Computed values

- NaLiB2C2 in P-3m1, No. 164, 1 + 1 superlattice: SevenNet-l3i5 (machine-learned potential) E_form -0.23 eV/atom
- Mg4Ta2Pd3Pt3 in P4/mmm, 1 + 1 superlattice: PET-MAD-S 1.6 (machine-learned potential) E_form -0.70 eV/atom
- D022 NbAl3: r2SCAN crystal density 4.579 g/cc, nearest-neighbor distance averaged over all atoms 2.711 Å, unit-cell edge length a 3.834 Å, c lattice constant 8.577 Å, Nb–neighbour distance averaged over the 12 closest atoms 2.821 Å [measured: a = 3.845, c = 8.601 Å (diffraction); NbAl3 (DO22, I4/mmm): density 4.5 g/cm³ (approximate)]
- InBi in P2/m, 3 + 3 superlattice: r2SCAN (remark: doubtful) electronic density of states near the Fermi level (within about 0.4 eV) 0.424 states/eV per atom